{"formula": "zinc-blende GaN", "sg": "No. 216", "xc": "SevenNet-l3i5+D3(BJ) (machine-learned potential)", "remark": "without LO-TO splitting", "top optical phonon [cm⁻¹]": 529, "experiment": "highest zone-centre phonon = 552 cm⁻¹"}
{"formula": "Al3InP4", "sg": "P-43m", "case": "+1% uniaxial strain along [001]", "xc": "PBE+D3(BJ)", "remark": "without LO-TO splitting", "top optical phonon [cm⁻¹]": 435}
{"formula": "yttrium boride (YB₆)", "sg": "No. 221", "xc": "DFT-r2SCAN", "remark": "without LO-TO splitting", "top optical phonon [cm⁻¹]": 1348}
{"formula": "Cs3NbAl2C3", "sg": "P-62m", "xc": "SevenNet-l3i5 (machine-learned potential)", "remark": "without LO-TO splitting", "top optical phonon [cm⁻¹]": 740}
{"formula": "Au₂In intermetallic", "sg": "No. 194", "xc": "DFT-PBE", "remark": "without LO-TO splitting", "top optical phonon [cm⁻¹]": 139}
{"formula": "SiGe", "sg": "No. 38", "case": "+2.4% (100) biaxial strain", "xc": "GFN1-xTB (tight binding)", "remark": "without LO-TO splitting", "top optical phonon [cm⁻¹]": 363, "experiment": "Si0.5Ge0.5 (diamond-type random alloy, Fd-3m): highest zone-centre phonon = 490 cm⁻¹ (film, 300 K, Raman scattering)"}
{"formula": "β-AuTi₃", "case": "+1.6% (001) biaxial strain", "xc": "vdW-DF-C09", "remark": "without LO-TO splitting", "top optical phonon [cm⁻¹]": 314}
{"formula": "CaMg4Sc", "sg": "P-6m2", "xc": "MACE-MPA-0 (machine-learned potential)", "remark": "without LO-TO splitting", "top optical phonon [cm⁻¹]": 295}
{"formula": "tetragonal TiSrO₃", "sg": "No. 140", "case": "-1.5% (001) biaxial strain", "xc": "PET-OMat-S (machine-learned potential)", "remark": "without LO-TO splitting", "top optical phonon [cm⁻¹]": 807, "experiment": "unstrained TiSrO3 (cubic perovskite, Pm-3m): highest zone-centre phonon = 546 cm⁻¹ (earlier experimental reports)"}
{"formula": "h-MgO", "sg": "P63/mmc", "xc": "DFT-PBEsol", "remark": "without LO-TO splitting", "top optical phonon [cm⁻¹]": 532, "experiment": "MgO (rocksalt, Fm-3m): highest zone-centre phonon = 396 cm⁻¹ (single crystal, 300 K, infrared spectroscopic ellipsometry)"}
{"formula": "PtNiSi", "sg": "F-43m", "case": "at 5 GPa", "xc": "DFT (LDA)", "remark": "without LO-TO splitting", "top optical phonon [cm⁻¹]": 301}
{"formula": "indium gallium nitride (InGa₂N₃)", "sg": "No. 119", "case": "uniaxial [001] strain of +1%", "xc": "GFN1-xTB (tight binding)", "remark": "without LO-TO splitting", "top optical phonon [cm⁻¹]": 470}
{"formula": "magnesium cadmium zinc sulfide (MgCd₃Zn₂S₆)", "sg": "No. 156", "xc": "PET-MAD-S 1.6 (machine-learned potential)", "remark": "without LO-TO splitting", "top optical phonon [cm⁻¹]": 400}
{"formula": "wurtzite InP", "sg": "P63mc", "xc": "r2SCAN+D4", "remark": "without LO-TO splitting", "top optical phonon [cm⁻¹]": 337, "experiment": "InP (zinc blende (B3), F-43m): highest zone-centre phonon = 306.9 cm⁻¹ (confocal micro-Raman)"}
{"formula": "Ge2SeTe", "sg": "R-3m", "xc": "PET-OMAD-S (machine-learned potential)", "remark": "without LO-TO splitting", "top optical phonon [cm⁻¹]": 165}
{"formula": "gallium aluminum nitride (GaAlN₂)", "sg": "No. 156", "xc": "DFT-r2SCAN", "remark": "without LO-TO splitting", "top optical phonon [cm⁻¹]": 791}